Compound, Symmetry, System, lab value, Theory, Remark, Result
GaAl3As4, P-43m, -, -, Boltzmann equation in the hybrid HSE06, -, "share of the lattice thermal conductivity that is tunnelling between modes at 300 K by the Boltzmann equation in HSE06 0.55 %; ratio of the best direction's lattice thermal conductivity to the worst's at 300 K by the Boltzmann equation in HSE06 1.00; lattice thermal conductivity in its worst direction at 300 K by the Boltzmann equation in HSE06 48.89 W/(m K); mean width of the phonons, as a share of their frequency, at 300 K by the Boltzmann equation in HSE06 0.29 %; mean lattice thermal conductivity at 300 K by the Boltzmann equation in HSE06 48.89 W/(m K); mean lattice thermal conductivity in HSE06 at 300 K in grains of 20 nm 6.21 W/(m K)"
MgTeO4, P21/c, -, -, r2SCAN meta-GGA, -, shear modulus 96 GPa; Young's modulus 238 GPa
Zn2OS, I-42d, -, -, r2SCAN meta-GGA, -, volume 15.2 Å³ per atom
Co2VSn, Fm-3m, -, -, r²SCAN+DMFT at 600 K with a fixed double counting, -, "daylight transmittance of a metal's 10 nm film by DMFT 24 %; paramagnet's gap in DMFT's optics 0.0 eV; weight of the conductivity under 0.5 eV by DMFT, as a share of the bands' 77 %; absorption coefficient at 5000 nm by DMFT 22.1 per μm; reflectance at 5000 nm by DMFT 81 %; solar absorptance of a flat surface by DMFT 40.6 %"
VNbO5, P4/n, -, -, r²SCAN+U+rVV10, -, shear modulus 51 GPa; Young's modulus 114 GPa
AuBiO2, P21/m, "gap: HSE06, wavelength: 633, pitch: 285, height: 316", -, an index that was given by hand, with an index that was given by hand, efficiency of a flat lens's zone at 633 nm 66 %; film's refractive index n at 633 nm 2.60; film's extinction coefficient k at 633 nm 0.00
HfLaSbO6, P312, -, -, "r²SCAN, of the electrons alone, at long wavelengths", -, birefringence 0.121; refractive index 1.953
CoFeY, Imma, -, -, r2SCAN meta-GGA, -, density 6.99 g/cm³; energy above competing phases 72 meV/atom; cohesive energy 4.58 eV/atom; states at Fermi level 0.51 per eV per atom
SnLi2Se3, Cc, -, -, TASK, -, calculated excess of the least direct gap over the band gap in TASK 0.00 eV
EuIrSi3, I4mm, -, -, r2SCAN meta-GGA, -, magnetic moment 0.00 μB per atom
SbSiTe3, R-3, -, "thermal conductivity 1 W/(m K) (polycrystal, 310 K, less the electrons' part)", r²SCAN+rVV10, -, lattice thermal conductivity along a at 300 K by the Boltzmann equation in r2SCAN 2.64 W/(m K); lattice thermal conductivity along b at 300 K by the Boltzmann equation in r2SCAN 2.64 W/(m K); lattice thermal conductivity along c at 300 K by the Boltzmann equation in r2SCAN 0.74 W/(m K); free path beyond which half of the heat is carried at 300 K by the Boltzmann equation in r2SCAN 34.1 nm; mean lattice thermal conductivity with one isotope of each element at 300 K by the Boltzmann equation in r2SCAN 2.02 W/(m K); share of the heat-carrying phonons' scattering that is by four-phonon collisions at 300 K by the Boltzmann equation in r2SCAN 7.3 %
TaTiN, P3m1, -, -, "the bands' velocities (r²SCAN, with PBEsol's spin-orbit correction)", -, plasma energy in r2SCAN 3.21 eV